Computed values

At the GGA-PBEsol level, K3OI (Pm-3m) (at 2 GPa) shows a wavenumber of the lowest-lying optical phonon at the Brillouin zone centre (negative if imaginary) of 79.74 cm-1, an average lattice thermal conductivity at room temperature of 1.069 W m-1 K-1 and an orientation-averaged phonon thermal conductivity at room temperature for isotopically pure material of 1.073 W m-1 K-1.
At the r²SCAN level, W₅Nb₃ (R32, no. 155) shows an E_form of 0.09 eV atom⁻¹.
According to optB88-vdW, La₄PTe₃ (Pm3̄m, no. 221) has a compression modulus of 62 GPa.
At the PET-OMAD-S (machine-learned potential) level, LiAgSb₂ (P4/nmm, no. 129) (remark: without LO-TO splitting) shows a highest Γ-point phonon frequency of 214 cm-1.
According to WC, ordered Sc₀.₅Al₀.₅N (R3̄m, no. 166) has a hole eff. mass (directional harmonic avg.) of 0.485 m_e.
At the PET-OMAD-S (machine-learned potential) level, MgPbSe₂ (P4/mmm, no. 123) shows a volume per atom of 25.0 Å3/atom.
According to GGA-PBEsol, AlSb (F-43m) (+3% uniaxial strain along [110]) has a shear modulus (VRH average) of 28.90 GPa, an E_Hill of 72.85 GPa, a total energy per atom referenced to zero strain of 5.943 meV/atom, a uniaxial stress (tension positive) of 2.201 GPa and a νH of 0.260. Experimentally, unstrained AlSb (F-43m) has a shear modulus of 32.5 GPa (isotropic average) and a Poisson's ratio of 0.268 (isotropic average of measured elastic constants). Experimentally, unstrained AlSb (zincblende, F-43m) has a Young's modulus of 79.4 GPa (isotropic polycrystal average).
According to GGA-PBEsol, TiIrNiAl (P4mm, no. 99) has an E_form of -0.72 eV atom⁻¹.
According to GGA-PBEsol, TiMo₃ (P2/m, no. 10) has a νH of 0.331, a longitudinal wave velocity of the polycrystalline aggregate of 6.234 km s⁻¹, an aggregate shear-wave velocity VS of 3.133 km s⁻¹ and a Debye temperature from elastic constants of 421.8 K.
At the GGA-PBE level, CuAl2-type Ta₂Ni shows a DOS near EF (about ±0.2 eV) of 0.984 states/eV per atom.
At the GGA-PBE level, SrMgO₂ (P4/mmm, no. 123) (remark: doubtful: it includes the strain energy of another functional's geometry) shows an excess enthalpy over a mechanical mixture of Fm3̄m SrO and Fm3̄m MgO of 344.8 meV/atom.
At the r²SCAN level, AlB2-type HfB2 (P6/mmm) shows an a of 3.133 Å, a unit-cell parameter c of 3.479 Å, a mass density of 11.23 g cm⁻³ and a mean distance to the closest neighbouring atom of 2.042 Å. In the lab, it shows a = 3.142, c = 3.476 Å and a density of 11.2 g/cm³ (hexagonal, theoretical density).
According to GGA-PBEsol, zinc-blende AlP (F-43m) (+3% biaxial strain in the (001) plane, other dimensions held) (remark: doubtful: the result may have an error that comes from the set-up or the analysis) has a conduction-band effective mass of 0.35 m_e.
At the GGA-PBEsol level, greenockite (cadmium sulfide) ((0001)-plane biaxial strain: +1.5%) shows a volume per atom of 25.2 Å3/atom. Measurements on unstrained CdS (P63mc) find a volume of 25.12 Å³/atom (diffraction).
According to LDA, fcc aluminum ((111)-plane biaxial strain: -0.8%) has a volume per atom of 15.6 Å3/atom. Measurements on unstrained Al (Fm-3m) find a volume of 16.60 Å³/atom (diffraction).
According to PET-OMAD-S (machine-learned potential), ordered Mg₀.₅Zn₀.₅Se (P3m1, no. 156) has a C44 of 14.33 GPa, a νH of 0.350, a longitudinal wave velocity of the polycrystalline aggregate of 4.256 km s⁻¹, an aggregate shear-wave velocity VS of 2.043 km s⁻¹ and a Debye temperature from elastic constants of 236.3 K.
According to GGA-PBEsol, ordered ZnS₀.₅Te₀.₅ (R3m, no. 160) (under uniaxial strain of -1% in the [0001] direction) has an a of 4.055 Å, a unit-cell parameter c of 19.65 Å, a mass density of 5.169 g cm⁻³, a mean distance to the closest neighbouring atom of 2.393 Å, a minimum first-shell distance around Zn of 2.298 Å and a longest Zn–X distance (X = first-shell neighbor) of 2.612 Å.
At the GGA-PBE level, ordered ZnSe₀.₂₅S₀.₇₅ (P4̄3m, no. 215) shows an excess enthalpy over a mechanical mixture of F4̄3m ZnSe and F4̄3m ZnS of 8.034 meV/atom.
According to GGA-PBEsol, hcp scandium (P6₃/mmc, no. 194) (remark: without LO-TO splitting) has a highest Γ-point phonon frequency of 236 cm-1. Experimentally, it has a highest zone-centre phonon of 230.5 cm⁻¹ (inelastic neutron scattering).
At the CHGNet 0.3.0 (machine-learned potential) level, AuGa2 (Fm-3m) (+2.4% uniaxial strain along [001]) (remark: without LO-TO splitting) shows a highest Γ-point phonon frequency of 86 cm-1.
According to GGA-PBE, WVN (P4/nmm, no. 129) has a volume per atom of 11.2 Å3/atom.
According to GGA-PBEsol, ordered Hf₀.₂₅Ti₀.₇₅B₂ (P6/mmm, no. 191) has a DOS near EF (about ±0.4 eV) of 0.128 states/eV per atom, a shear modulus (VRH average) of 262.2 GPa, an E_Hill of 590.9 GPa, a C11 of 657.3 GPa, a C12 of 68.32 GPa and a C13 of 117.3 GPa.
At the r²SCAN level, NbMoRhAl (P4mm, no. 99) shows a volume per atom of 15.4 Å3/atom.
At the PET-OMAD-S (machine-learned potential) level, LiLa (P4/mmm, no. 123) shows a volume per atom of 27.8 Å3/atom.